DFT results

Mg2Cd3S4Te in R3m, (11-20) surface, 4.2 Å film
functional: HSE
calculated E_gap: 3.3 eV

Cs2PoI6 in Fm-3m, (111) surface, film 20.3 angstroms in thickness
functional: BLYP+D3(BJ)
calculated E_gap: 1.2 eV

HgCdMgTe3 in Cm
functional: HSEsol
calculated E_gap: 1.4 eV

BiSnSc4N2 in P-6m2, (11-20) surface, film 5.0 angstroms in thickness
functional: HSE
calculated E_gap: 0.0 eV

Ni2YGe in P63/mmc, (10-10) surface, film 10.5 angstroms in thickness
functional: HSEsol
calculated E_gap: 0.0 eV

AlHgCdAgTe4 in I-4
functional: HSE
calculated E_gap: 1.4 eV

ordered PbS0.6Te0.4 in R-3m, (010) surface, film 6.5 angstroms in thickness
functional: HSE
calculated E_gap: 0.2 eV

V2BaF6 in P-31m, (11-20) surface, film 5.5 angstroms in thickness
functional: HSE
remark: not the ground state
calculated E_gap: 2.8 eV

AgFrF5 in C2/m, (100) surface, film 13.3 angstroms in thickness
functional: HISS
calculated E_gap: 0.0 eV

Au3Sr in R-3m, (10-10) surface, film 12.1 angstroms in thickness
functional: r²SCAN
calculated E_gap: 0.0 eV

CrAuTe2 in R-3m, (11-20) surface, film 5.9 angstroms in thickness
functional: AM05
calculated E_gap: 0.0 eV

tungsten digermanide in I4/mmm, (101) surface, film 12.3 angstroms in thickness
functional: HSE
calculated E_gap: 0.0 eV

LiSnPbCl5 in P1
functional: HSE
calculated E_gap: 3.6 eV

TiTa2O6 in Cm
functional: r²SCAN
calculated E_gap: 0.2 eV

Ag2GeSiS4 in Pmn21
functional: TASK
calculated E_gap: 2.6 eV

HgAg2SiSe4 in I-42m, (100) surface, film 8.8 angstroms in thickness
functional: GGA-PBEsol
calculated E_gap: 0.4 eV

Al6Co5Ir in Cmmm
functional: HSE
calculated E_gap: 0.0 eV

TiWNb2O8 in Cmmm, (010) surface, film 6.9 angstroms in thickness
functional: GGA-PBEsol
calculated E_gap: 0.0 eV

Ga2GeSe in I-42d
functional: HISS
calculated E_gap: 1.4 eV

Zn3ScMg in Cmcm, (001) surface, film 6.5 angstroms in thickness
functional: HSE
calculated E_gap: 0.0 eV

InGaP2 in Cm
functional: HISS
remark: doubtful: the result may owe much to the strain of another method's geometry
calculated E_gap: 2.3 eV
experiment: InGaP2 (phase not stated): band gap = 1.83 eV (p-type layer in tandem cell)

Ag5Pd6Mg in Cmmm
functional: HSE
calculated E_gap: 0.0 eV

SrGe2IBr5 in Cm
functional: HSE
calculated E_gap: 3.2 eV

anti-B-sesquioxide-type magnesium nitride
functional: HISS
calculated E_gap: 3.5 eV
experiment: Mg3N2 (Ia-3): band gap = 2.8 eV

Al5RhRu4 in P4/m, (101) surface, film 10.8 angstroms in thickness
functional: HISS
calculated E_gap: 0.0 eV

GaInYLa in P4mm, (110) surface, film 13.0 angstroms in thickness
functional: r²SCAN+SOC
calculated E_gap: 0.0 eV

Pt8V, (110)-oriented slab, ~12 Å thick, outermost Pt replaced by Au
functional: r²SCAN
calculated E_gap: 0.0 eV

SnGaZnSb3 in Imm2, (100) surface, film 8.8 angstroms in thickness
functional: GGA-PBEsol
calculated E_gap: 0.0 eV

FePtO2 in R-3m, (11-20) surface, film 8.3 angstroms in thickness
functional: WC
calculated E_gap: 0.0 eV

In2PtIrMg4 in P-6m2, (11-20) surface, film 4.6 angstroms in thickness
functional: r²SCAN
calculated E_gap: 0.0 eV

CdRbGeAs2 in P-1
functional: HSE
calculated E_gap: 1.3 eV

Ni2PtCo2, (10-11)-oriented slab, approximately 9 Å thick, indexed in the ordered unit cell, with Fe on the outermost Co sites
functional: HSE
calculated E_gap: 0.0 eV